ordered TlGeCl1.5Br1.5 (P-4m2) by DFT-LDA (remark: doubtful: it includes the strain energy of another functional's geometry) → enthalpy of formation -0.91 eV per atom
ordered Ga0.5Al1.5O3 (R3), +1% uniaxial strain along [0001] by PBE+D3(BJ) → calculated direct band gap 4.798 eV [measured: Ga0.5Al1.5O3 (alloy, R-3c): band gap 7.88 eV (film, XPS energy-loss onset)]
ordered Mg0.25Zn0.75O (P3m1), -0.5% biaxial strain in the (11-20) plane by DFT (PBEsol) → unit-cell edge length a 3.244 angstrom, length of lattice vector c 10.31 angstrom, D_calc 5.001 g/cc, mean nearest-neighbor separation 1.970 angstrom, minimum distance from Mg to its nearest neighbors 1.959 angstrom, longest Mg–X distance (X = first-shell neighbor) 1.981 angstrom
willemite-II silicon nitride (I-43d) by DFT (PBEsol) → calculated electronic band gap 3.91 eV [measured: Si3N4 (amorphous): band gap 5.0 eV (298 K)]
SrNiInF7 (C2/c) by PBE+U → unit-cell edge length a 9.503 angstrom, unit-cell edge length b 9.471 angstrom, length of lattice vector c 7.656 angstrom, lattice angle β of the conventional cell 128.0 degrees
NiCo3Si8 (I4/mmm), +0.75% uniaxial strain along [110] by DFT (PBE) → average Poisson strain -0.223 %
HgMg3S4 (P3m1) by DFT (PBE) → θ_D from elastic constants 264.6 K
Li2S (lithium sulphide) (Fm-3m), on the lattice of Li2Se by DFT (PBE) → effective mass of electrons 0.44 m_e
B11 AgZr by DFT (r2SCAN) → bulk elastic modulus 115 GPa
Al3P2As (P3m1), -0.5% uniaxial strain along [0001] by DFT (PBEsol) → calculated electronic band gap 1.23 eV
SnSi2O6 (C2), -2% uniaxial strain along [001] by MACE-MPA-0 (machine-learned potential) → volume per atom 14.8 Å³ per atom
InCuBr4 (C2/m) by PBE+D3(BJ) → effective mass of electrons 0.39 m_e
TaOCl3 (P42/mnm), at 1.5 GPa by HSEsol → calculated direct band gap 4.289 eV
ordered WS1.5Se0.5 (Pmm2), +2% uniaxial strain along [001], other dimensions held by PBE+D3(BJ) → elastic strain energy 5.097 meV atom⁻¹, σ (uniaxial, tension positive) 4.423 GPa
zinc-blende SiGe (F-43m) by DFT (PBE) → volume per atom 22.1 Å³ per atom
Al2ZnNi (P21/m), -2% biaxial strain in the (010) plane by DFT (PBE) → unit-cell edge length a 6.121 angstrom, unit-cell edge length b 3.003 angstrom, length of lattice vector c 6.177 angstrom, D_calc 5.221 g/cc, mean nearest-neighbor separation 2.443 angstrom, minimum distance from Ni to its nearest neighbors 2.386 angstrom